First-principles data

formula, space group, system, theory, remark, total magnetic moment per atom [μB per atom], experimental value
Co₁₄Sr₅C₁₀, "Fmmm, orthorhombic", -, PBE, -, 0.0, -
SnCo₂Mn, "Fm3̄m, cubic", "(111) biaxial strain, ε = +1%", PBEsol, -, 1.3, unstrained SnCo2Mn (Fm-3m): saturation moment per atom = 1.27 μB (saturation magnetisation)
OsLaRa₂O₆, "Fm3̄m, cubic", "(001) biaxial strain, ε = +2%", PBEsol, -, 0.3, -
Mg2Mn2S3Se, Cm, +3% uniaxial strain along [001], HSE06, -, 0.0, -
InFe₂Zr, "P4/mmm, tetragonal", -, MS0, -, 0.9, -
iron antimonate, "I4₁md, tetragonal", -, HSE06, "doubtful: a missing or small moment may come from starting with too little spin, or none", 0.5, -
D03-ordered triiron aluminide, -, -, r2SCAN, -, 1.9, saturation moment per atom = 1.3 μB
L10 FePt, P4/mmm, -, PBEsol+SOC, -, 1.6, net moment = 1.7 μB/atom